Computed values

compound & space group & case & theory & remark & result & experiment \\
\hline
single Cl-for-O substitution in an amorphous InGaZnO₄ model obtained by cooling at 270 K ps⁻¹ & - & in place of an O atom that was bonded to Ga at 1.82 and 1.84 Å and In at 2.31 Å, Fermi level at the bottom of the conduction band, with 1/2 Cl₂ and 1/2 O₂ as references & HISS & a learned potential made the glass; not checked against measurements; one site in one model; may include the glass's own relaxation; includes a lasting rearrangement of the glass & formation energy (charge -1) 2.74 eV & - \\
removal of one oxygen atom from an isolated W(O)H molecule to leave WH & - & - & PBE0-D3(BJ)//ωB97X-D3(BJ) & not checked against measurements & bond dissociation energy at 0 K 6.91 eV & - \\
aqueous cleavage of the Sn-O bond of Sn(CH3)(OH)2-OSn(OH)2CH3 (a cluster model of a tin-oxo resist) by acid hydrolysis with H3O⁺ & - & 1 M etchant, +3 explicit H2O, hydrolytic cleavage & ωB97M-V/C-PCM//B3LYP-D4 & this method missed its lab check; rough, as its top isn't a saddle; the metal has fewer neighbors than in many solids, so may react far more easily than its film; the metal may hold too few waters; ωB97M-V's barriers on metals are below measured ones; forms with a further bridge, which can be much lower, were left out & Gibbs energy barrier at 25 °C (largest rise from the reactants or any minimum reached first) 25.4 kJ/mol; log10 of the Eyring rate per bond in s⁻¹ (25 °C, 1 mol/L of etchant) 8.3 & - \\
amorphous In-Ga-Zn oxide (In:Ga:Zn = 3:1:2) & - & O atom (bonded to 2 In, 1 Ga and 1 Zn; 3.76 Å from the defect) at interstitial H (charge +1; as a hydroxyl; nearest metals In at 2.4 Å, In at 2.6 Å, In at 2.8 Å, In at 2.9 Å and In at 3.4 Å) & r²SCAN & such values missed their lab check; a learned potential made the glass; the sign means little, as η is near 1 & quadrupole coupling C_Q of ¹⁷O -1.21 MHz; field-gradient asymmetry η 0.94 & - \\
Zn adatom on bare GaN(10-10) & - & - & r2SCAN+rVV10 & - & distance to the nearest N atom (at the easiest hop's saddle) 2.82 Å; height above the clean surface's outermost atom (at the easiest hop's saddle) 1.76 Å; Bader charge (at the easiest hop's saddle) 0.13 e; magnitude of its Hirshfeld spin moment (at the easiest hop's saddle) 0.00 μB & - \\
gaseous SiF2Br2 & - & name: dibromodifluorosilane & CCSD(T)//ωB97X-D3(BJ) & - & vertical ionization energy 11.46 eV; adiabatic ionization energy 11.04 eV & - \\
amorphous silicon oxycarbide with 9% C and no H (modelled as Si42C10O64) & - & one Kr atom, at one cell's lowest site, centred 3.46 Å from the nearest atom of the undisturbed glass, closest contacts Kr to O 3.47 Å and Kr to O 3.49 Å & PBE0-D3(BJ) on r2SCAN+rVV10 geometries & not checked against measurements; the glass is a bond-switching model & solution energy (from the free gas, negative if bound) -0.35 eV & - \\
the gas-phase dissociative electron attachment e⁻ + VCp2 → VCp + Cp⁻ & - & - & B2GP-PLYP-D3(BJ)//ωB97X-D3(BJ) & not checked against measurements & thermochemical threshold energy at 0 K 3.30 eV & - \\
removal of one chlorine atom from an isolated SnClBr molecule to leave SnBr & - & - & r2SCAN-D4//ωB97X-D3(BJ) & not checked against measurements & bond dissociation energy at 0 K 3.93 eV & - \\
lanthanum aluminum germanide & #109 & - & r²SCAN & - & lattice constant a 4.380 Å; lattice constant c 14.757 Å & a = 4.339, c = 14.821 Å (tetragonal, ordered alpha-ThSi2 derivative, single crystal, 300 K, powder XRD) \\
the reaction CH3CH2CH2C* → CH3CH2CHC* + H* on Ir(211) & - & - & r2SCAN+rVV10//rev-vdW-DF2 & not checked against measurements & reaction energy (each species adsorbed separately) -0.43 eV & - \\
gas-phase ligand exchange Cu(acac)2 + AlCl3 → Cu(acac)Cl + Al(acac)Cl2 & - & acac: acetylacetonate & PW6B95-D3(BJ) on a saddle from the learned potential OrbMol-v2 & not checked against measurements; DFT didn't confirm this saddle & transition-state electronic energy relative to the separated reactants (doublet path) -130.5 kJ/mol & - \\
a-InGaZnO (In:Ga:Zn = 1:1:4) & - & In atom (neighbours O at 2.09, 2.12, 2.17, 2.19, 2.35 and 2.46 Å; nearest metal Zn at 2.97 Å; 3.96 Å from the defect) at interstitial H (charge +1; as a hydroxyl; nearest metals Zn at 2.4 Å, Ga at 2.5 Å, Zn at 2.7 Å, Zn at 2.7 Å and Zn at 2.7 Å) & LAK on r2SCAN geometries & such values missed their lab check, which had only other elements; a learned potential made the glass; includes a lasting rearrangement of the glass & quadrupole coupling C_Q of ¹¹⁵In 279 MHz; field-gradient asymmetry η 0.48 & - \\
gas-phase reaction HfCp2Me2 + NH3 → HfCp2Me(NH2) + CH4 & - & - & PBE0-D3(BJ) & not checked against measurements & reaction enthalpy at 298 K -104.0 kJ/mol; reaction entropy at 298 K and 1 bar -13 J/(mol K) & - \\
the gas-phase ion-pair formation e⁻ + TeCl(OiPr) → Te(OiPr)⁺ + Cl⁻ + e⁻ & - & - & B2GP-PLYP-D3(BJ)//ωB97X-D3(BJ) & not checked against measurements & thermochemical threshold energy at 0 K 7.12 eV & - \\
reaction Ru(C2H5)Cp(CO)2* + H* → Ru(C2H5)(CO)2* + CpH* on Ru(0001) & - & - & harmonic transition-state theory on rev-vdW-DF2 & this method missed its lab check on barriers; only an estimate, as no saddle converged & log10 of the forward rate constant in s⁻¹ (200 °C, per site at unit coverages) 4.8; log10 of the forward rate constant in s⁻¹ (300 °C, per site at unit coverages) 6.5; log10 of the forward rate constant in s⁻¹ (400 °C, per site at unit coverages) 7.8; log10 of the backward rate constant in s⁻¹ (300 °C, per site at unit coverages) 0.5 & - \\
gas-phase DEA pathway of Zr(SH)₃ with Zr(SH)₂⁻ as the ionic fragment and SH as the neutral fragment & - & - & PBE0-D3(BJ)//ωB97X-D3(BJ) & not checked against measurements & thermochemical threshold energy at 0 K 2.68 eV & - \\
amorphous TiO₂ with 4.1 OH per 100 Å² of surface & - & reaction Ru(cymene)(chd) → Ru(cymene)* + chd (Ru(cymene)(chd) = (1,3-cyclohexadiene)(p-cymene)ruthenium), in-plane cell area 1.46 nm², pressure of the gas 10 Pa & transition-state theory on HSE06-D3(BJ)//r2SCAN+rVV10 & r2SCAN+rVV10 missed its lab check on sticking probabilities; a higher saddle may lie on the way; a lower path may exist; a spin crossing wasn't calculated; one patch of a glass that a learned potential made; the saddle covers only part of the step; with estimated vibrations & log10 of the rate constant of the reaction from the adsorbed state in s⁻¹ (250 °C) -1.7 & - \\
niobium trialuminide & #139 & Al3Ti-type structure & GGA-PBEsol & not checked against measurements & Schottky defect formation energy per formula unit (defects far apart) 7.69 eV; antisite pair formation energy (defects far apart) 4.39 eV; Al Frenkel pair formation energy (defects far apart) 5.76 eV; Nb Frenkel pair formation energy (defects far apart) 8.76 eV & - \\
the second intermediate in the aqueous cleavage of the Si-N bond of Si(NH2)2F-NHSiH3 (a cluster model of silicon nitride) by HF2⁻ & - & 1 further explicit water, etchant at 1 mol/L, associative path; at this point: adduct & ωB97M-V/SMD//B3LYP-D4 & - & Si-N Wiberg bond order (bond to the leaving group) 0.77; intrinsic atomic orbital charge on the central Si 1.86 e; intrinsic atomic orbital charge on the leaving N -1.19 e & - \\
bare (-111)-oriented monoclinic HfO₂ surface & - & ordered monolayer of the thiol C12H23F3S (R-SH → RS* + H*, R = 12,12,12-trifluorododecyl, H* on a surface anion) & BEEF-vdW on rev-vdW-DF2 geometries & this kind of calculation missed its lab check; at one density or more, protons moved, so the layer isn't quite the equation's product & packing density with the lowest energy per molecule (out of 2.29 and 4.58) 2.29 molecules/nm² & - \\
amorphous In-Ga-Zn oxide (In:Ga:Zn = 2:1:3) & - & In atom (bonded to 6 O; 2.73 Å from the defect) at interstitial H (charge -1; as a hydroxyl; nearest metals Zn at 2.4 Å, Zn at 2.5 Å, In at 2.6 Å, In at 2.6 Å and In at 2.7 Å) & LAK on r2SCAN geometries & such values missed their lab check, which had only other elements; a learned potential made the glass; metals trap two of the electrons, and in HSE06 such forms are almost never as stable as charge +1; includes a lasting rearrangement of the glass & quadrupole coupling C_Q of ¹¹⁵In 189 MHz & - \\
hexagonal molybdenum ditelluride & - & B interstitial (Bᵢ) & r2SCAN+rVV10 & - & Bader charge of the B atom (defect charge +1) -0.39 e; Bader charge of the B atom (defect charge 0) -0.35 e; Bader charge of the B atom (defect charge -1) -0.31 e & - \\
NiAl & Pm-3m & C off-centre on a vacant Ni site, CsCl type structure, 108-site supercell & r²SCAN & the lone C has another site of nearly the same energy & middle principal value of the elastic dipole tensor 2.2 eV; highest principal value of the elastic dipole tensor 3.6 eV & - \\
oxygen vacancy in amorphous In–Ga–Zn–O (In:Ga:Zn = 2:3:1) & - & - & HISS + transition-state theory with r2SCAN prefactors & a learned potential made the glass; not checked against measurements & standard deviation over samples of the activation energy of the defect's diffusivity (charge +2, 100 to 400 °C) 0.30 eV & - \\
α-cristobalite SiO₂(101) slab bearing 4.9 NH₂ per square nanometer of surface & - & band of the Hf-N stretch of N bonded to two C and Hf (mixed with the rock of CH3 bonded to C; rock of CH3 bonded to N; 2 modes per cell) at the reacting site after the step N-H* + Hf(NEtMe)4 → N-Hf(NEtMe)3* + HNEtMe, in-plane cell area of 1.6 nm² & r2SCAN+rVV10 & not checked against measurements; one of several forms of this termination; the product may have lower forms & infrared intensity (per cell, field normal to the surface) 6.6 km/mol & - \\
N segregated interstitially to the Σ9 (114)[1-10] STGB in bcc Mo & - & 1 N per 0.21 nm² of GB, tension ⊥ GB, 0 K, fixed lateral cell, 36-site bicrystal, min. lateral size 4.5 Å, GB–GB distance 14 Å & GGA-PBEsol & not checked against measurements; usually a few % past an instability & ideal tensile strength (the highest normal stress) 29.7 GPa & - \\
2H-aluminum nitride & - & As at the N position (As(N)), charge +3, spin 1/2, about C1 symmetry, nucleus: Al with 3 N at 1.83 to 1.87 Å and 1 As at 2.28 Å, 2.28 Å from the atom with the most spin & DD-PBE0 on HSE06 geometries & - & quadrupole coupling eQVzz/h of ²⁷Al 11.9 MHz; net spin on the atom (in its Voronoi cell) 0.002 electrons & - \\
Pb substituting for W in free-standing monolayer 2H-WS₂ & - & - & r2SCAN+rVV10 & the same atoms are lower as another defect; such values missed their lab check & transition level above valence band (+1/0) 0.16 eV; transition level below conduction band (+1/0) 1.81 eV; transition level relative to the vacuum level (+1/0) -5.79 eV; transition level above valence band (0/-1) 1.07 eV; transition level below conduction band (0/-1) 0.90 eV; transition level relative to the vacuum level (0/-1) -4.88 eV & - \\
aqueous half-reaction [Co(C3H4N2)(H2O)5]³⁺ + e⁻ ⇌ [Co(C3H4N2)(H2O)5]²⁺ & - & ligand, in any protonation state: pyrazole & r2SCAN-D4/SMD//B3LYP-D4 with 12 explicit outer waters & the method's mean absolute error on like measurements is 0.30 V & standard reduction potential vs SHE 0.95 V & - \\
atomic F adsorbed on diamond(111), with one H on each top C atom & - & surface concentration 1.14E14 cm-2 & r2SCAN+rVV10 & the gap nearly closes, so it's sensitive to the cell and method; at best metastable, as a reacted form is lower in r2SCAN+rVV10 & shortest nonbonded distance from adsorbate F to surface H 2.00 Å & - \\
beta-silicon nitride & - & B-O pair (B(Si)–O(N)), charge -1, spin 1/2, on the N site with 3 Si at a mean 1.74 Å, about C1 symmetry, nucleus: N with 1 B at 1.54 Å and 2 Si at 1.70 to 1.71 Å, 1.54 Å from the atom with the most spin & r2SCAN on HSE06 geometries & this charge is never the stable one; in a test radical the isotropic part was over 25% off the all-electron value & isotropic ¹⁴N hyperfine coupling a 18.2 MHz; axial ¹⁴N hyperfine coupling b (A∥ = a + 2b) 1.89 MHz & - \\